At the LDA (VWN) level, Mo in Fm3̄m, no. 225 shows an electronic density of states near the Fermi level (within about 0.2 eV) of 1.218 states/eV per atom and an average electron speed at the Fermi level of 5.636 10⁵ m/s. At the MACE-MPA-0 (machine-learned potential) level, zinc-blende InAs (-3% biaxial strain in the (001) plane) (remark: without LO-TO splitting) shows a highest phonon wavenumber at q = 0 (without LO–TO splitting) of 216 cm-1. In experiments on unstrained InAs (F-43m), the highest zone-centre phonon is 215 cm⁻¹ (polycrystal, far-infrared reflectivity). At the MACE-MPA-0 (machine-learned potential) level, Pb2SnSe2Te in Immm shows a VRH shear modulus G of 19.02 GPa, a Young's modulus E in the Hill approximation of 49.41 GPa, a VRH Poisson's ratio of 0.299, a polycrystalline longitudinal sound velocity of 3.017 km s⁻¹, a transverse wave speed c_T in a polycrystalline solid of 1.615 km s⁻¹ and a Debye temperature derived from elastic moduli of 170.8 K. According to GGA-PBEsol, KAl₂Ga in F4̄3m, no. 216 has a mass per unit volume of 3.166 g cm⁻³, a mean nearest-neighbour (NN) spacing of 3.027 Å, a lattice parameter a of 6.990 Å and an average Al-site bond length (8 nearest neighbors) of 3.027 Å. At the GGA-PBEsol level, HfTiGe₂ in Amm2, no. 38 (+3% shear strain between [001] and [100]) shows a mean nearest-neighbour (NN) spacing of 2.632 Å, a shortest Ti–neighbor distance in the first coordination shell of 2.598 Å and a maximum distance from Ti to its first-shell neighbors of 3.107 Å. At the GGA-PBEsol level, LuSc₄N₅ in I4/m, no. 87 shows a bulk modulus B_0 of 206 GPa. At the PET-OMat-S (machine-learned potential) level, NbWSi4 in Amm2 shows an E_f of -0.20 eV atom⁻¹. At the PET-OMat-S+D3(BJ) (machine-learned potential) level, HfSSe in P3m1 shows a volume of 22.9 A^3/atom. At the PBE+U level, CdGeCrO₄ in Pnma, no. 62 shows a largest single-site spin moment (m_max) of 3.740 μB. At the MACE-MPA-0 (machine-learned potential) level, ZnTe in F-43m (+3% uniaxial strain along [110]) shows a volume of 30.2 A^3/atom. As measured, unstrained ZnTe (F-43m) has a volume of 28.22 Å³/atom (diffraction). According to GGA-PBE, TcN in P6₃/mmc, no. 194 has a volume of 9.7 A^3/atom. At the GGA-PBEsol level, Ti₄AlGeC₂ in P6̄m2, no. 187 shows a volume of 13.4 A^3/atom. At the GW (G0W0 from PBE) level, YCu₂GaO₄ in P3̄m1, no. 164 shows a computed direct band gap of 2.212 eV. According to DFT-LDA, MnP-type FeAs in Pnma (remark: doubtful) has an electronic density of states near the Fermi level (within about 0.2 eV) of 0.477 states/eV per atom. According to LAK, GeTiO₃ in Pm3̄m, no. 221 (remark: without LO-TO splitting) has a highest phonon wavenumber at q = 0 (without LO–TO splitting) of 556 cm-1. According to GGA-PBE, WMo₇ in P2/m, no. 10 (+1.6% biaxial strain in the (100) plane) has an electronic density of states near the Fermi level (within about 0.2 eV) of 0.641 states/eV per atom, an E_strain of 9.801 meV/atom and a mean in-plane stress (negative in compression) of 6.490 GPa. According to GGA-PBE, double perovskite Sr₂MgWO₆ in I4/m, no. 87 (-1.2% biaxial strain in the (001) plane) has a strain perpendicular to the (001) plane of 0.987 %. At the PBEsol+D3(BJ) level, CuAlSSe in R3m, no. 160 (-2.25% biaxial strain in the (11-20) plane) shows a volume of 18.8 A^3/atom. At the PET-OMAD-S (machine-learned potential) level, MoPdGe in P6̄2m, no. 189 shows a volume of 14.8 A^3/atom. According to GGA-PBE, CaNi₅ in P6/mmm, no. 191 has a mass per unit volume of 6.664 g cm⁻³, a mean nearest-neighbour (NN) spacing of 2.501 Å, a lattice parameter a of 4.935 Å, a c-axis lattice parameter of 3.941 Å and a mean distance between the Ni site and its first-shell neighbors of 2.443 Å. Measurements on CaNi5 (P6/mmm) find a density of 6.5 g/cm³ and a = 4.95, c = 3.94 Å (D2d). At the GGA-PBE level, HfRuN2 in P-6m2 shows a mass per unit volume of 11.45 g cm⁻³, a mean nearest-neighbour (NN) spacing of 2.241 Å, a lattice parameter a of 3.030 Å, a c-axis lattice parameter of 5.614 Å and an average Ru-site bond length (6 nearest neighbors) of 2.239 Å. At the GGA-PBE level, InGa₇PAs₇ in Cm, no. 8 (+3% biaxial strain in the (001) plane, other dimensions held) shows a mean nearest-neighbour (NN) spacing of 2.512 Å, a shortest P–neighbor distance in the first coordination shell of 2.439 Å and a maximum distance from P to its first-shell neighbors of 2.511 Å. According to GGA-PBE, BaYAgCuO₅ in P4mm, no. 99 (+0.5% biaxial strain in the (001) plane) has a strain perpendicular to the (001) plane of -0.595 %. At the GGA-PBEsol level, In₃GaN₄ in Pm, no. 6 (+3.6% shear strain between [010] and [100]) (remark: without LO-TO splitting) shows a highest phonon wavenumber at q = 0 (without LO–TO splitting) of 610 cm-1.